First-principles data

ReO3-type tungstic oxide, uniaxial [110] strain of -1.5%, laterally clamped by PET-OMAD-S (machine-learned potential) (remark: without LO-TO splitting) → highest Γ-point phonon frequency 621 1/cm
half-Heusler CoNbSb, (001) plane strained biaxially by +0.8% by r2SCAN (remark: without LO-TO splitting) → highest Γ-point phonon frequency 222 1/cm
BeS$_2$Zn (space group I$\bar{4}$2d) by PBE (remark: without LO-TO splitting) → highest Γ-point phonon frequency 545 1/cm
alpha-cristobalite silicon dioxide (space group P4$_1$2$_1$2), +1.5% (001) biaxial strain, out-of-plane dimension fixed by PBEsol (remark: without LO-TO splitting) → highest Γ-point phonon frequency 1188 1/cm [measured: unstrained SiO2 (P41212): highest zone-centre phonon = 1196 cm⁻¹ (powder, infrared spectroscopy)]
gallium(III) nitride (GaN) (space group P6$_3$/mmc) by LDA (remark: without LO-TO splitting) → highest Γ-point phonon frequency 617 1/cm [measured: GaN (F-43m): highest zone-centre phonon = 552 cm⁻¹]
ordered Sn$_{0.5}$Si$_{0.5}$O$_2$ (space group Cc) by SevenNet-0 (machine-learned potential) (remark: without LO-TO splitting) → highest Γ-point phonon frequency 1081 1/cm
wurtzite carborundum, uniaxial [0001] strain of +1%, laterally clamped by PBE (remark: without LO-TO splitting) → highest Γ-point phonon frequency 799 1/cm [measured: unstrained SiC (3-layer polytype, F-43m): highest zone-centre phonon = 795 cm⁻¹ (Raman)]
Ruddlesden-Popper HfO$_4$Sr$_2$ by PET-OMAD-S (machine-learned potential) (remark: without LO-TO splitting) → highest Γ-point phonon frequency 606 1/cm